{"compound": "rhombohedral MoSeTe", "space_group": "No. 160", "system": "two-dimensional crystal, 3L", "method": "DFT (LDA)", "remark": "doubtful", "valence band maximum below the vacuum level [eV]": 5.62}
{"compound": "anhydrous lithium hydroxide", "system": "neutral hydrogen-site vacancy in a sheet, supercell size: 24 atoms", "method": "WC", "remark": "doubtful", "valence band maximum below the vacuum level [eV]": 5.35}
{"compound": "wurtzite CdTe", "space_group": "P63mc", "system": "(10-10) surface, 11.9 Å film", "measured": "CdTe (F-43m): ionisation energy = 5.9 eV (sum of gap and electron affinity)", "method": "DFT-PBEsol", "valence band maximum below the vacuum level [eV]": 5.28}
{"compound": "orthorhombic Mg2ZnO3", "space_group": "No. 71", "system": "(010) face, 6.3 Å thick film", "method": "DFT (LDA)", "valence band maximum below the vacuum level [eV]": 5.31}
{"compound": "orthorhombic barium difluoride", "space_group": "No. 62", "system": "(010) face, 4.1 Å thick film", "method": "DFT-PBEsol", "valence band maximum below the vacuum level [eV]": 7.25}
{"compound": "monoclinic YAl4N5", "space_group": "No. 12", "system": "(100) face, 17.4 Å thick film", "method": "DFT-HSE06", "valence band maximum below the vacuum level [eV]": 5.81}
{"compound": "cassiterite (tin(IV) oxide)", "system": "(110) face, 10.1 Å thick film", "measured": "SnO2 (rutile, P42/mnm): ionisation energy = 8.5 eV", "method": "HSE06@PBE", "valence band maximum below the vacuum level [eV]": 8.59}
{"compound": "monoclinic gallium sesquiselenide", "system": "(010) face, 5.8 Å thick film", "method": "DFT-PBEsol", "valence band maximum below the vacuum level [eV]": 5.53}
{"compound": "t-barium tin tetrafluoride", "system": "two-dimensional crystal, 1 layer thick", "method": "PBE+D3(BJ)", "valence band maximum below the vacuum level [eV]": 5.57}
{"compound": "orthorhombic ytterbium(II) hydride", "system": "(100) face, 11.3 Å thick film", "method": "DFT-PBEsol", "remark": "4f levels left out", "valence band maximum below the vacuum level [eV]": 5.43}
{"compound": "rhombohedral Zn2SSe", "space_group": "No. 160", "system": "(11-20) face, 5.8 Å thick film", "method": "DFT (LDA)", "valence band maximum below the vacuum level [eV]": 5.87}
{"compound": "monoclinic HfPtS4", "space_group": "No. 10", "system": "two-dimensional crystal, 1 layer thick", "method": "DFT-HSE06", "remark": "doubtful: the cells may differ in a second way, such as a distortion that only some of them made, so their differences needn't come from the stated change", "valence band maximum below the vacuum level [eV]": 6.51}